Computed values

When the (1 0 0) surface of Sc₂S₂Se in I4̄m2 (7.5 Å film) is calculated with PBE0, the calculated direct band gap is 2.011 eV.
When a sheet of InGaSe2 in P63mc (3 layers) is calculated with PBE+D3(BJ), the calculated direct band gap is 0.831 eV.
When HfTiO4 in C2 is calculated with PBE, the calculated direct band gap is 2.823 eV.
We ran HSE06@PBE on the (11-20) surface of Li2BiNbO6 in R-3 (7.9 Å film) and found that its calculated direct band gap is 2.479 eV.
When GaSe (R3m) is measured, the band gap is 2.1 eV (Photoluminescence). We ran vdW-DF-cx on gamma-GaSe in R3m and found that its calculated direct band gap is 1.018 eV.
When bulk SnS2 (P-3m1) is measured, the smallest direct gap is 2.88 eV (optical measurement). When a two-dimensional crystal of 2H-SnS₂ (1 layer) is calculated with LDA, the calculated direct band gap is 1.732 eV.
We ran PBEsol on a (001) film of KI (about 10 Å thick, with Cs for the outermost K) and found that its calculated direct band gap is 3.786 eV.
When the (101̄0) surface of K₂Sb₂HfS₆ in P3̄ (17.6 Å film) is calculated with PBE, the calculated direct band gap is 1.631 eV.
When a sheet of In2SeS in R3m (2 layers) is calculated with LDA, the calculated direct band gap is 1.041 eV.
We ran HSE06+D4 on the (11-20) surface of Ga2In3As5 in R3m (8.4 Å film) and found that its calculated direct band gap is 1.620 eV.
As measured, bulk WS2 (3R, R3m) has a smallest direct gap of 2.06 eV (77 K, A exciton transition energy, exciton binding not added). We ran LDA on a sheet of 3R-WS2 in R3m (3 layers) and found that its calculated direct band gap is 1.819 eV.
We ran vdW-DF-C09 on the (010) surface of Li3Al2GaO6 in C2/m (12.8 Å film) and found that its calculated direct band gap is 3.487 eV.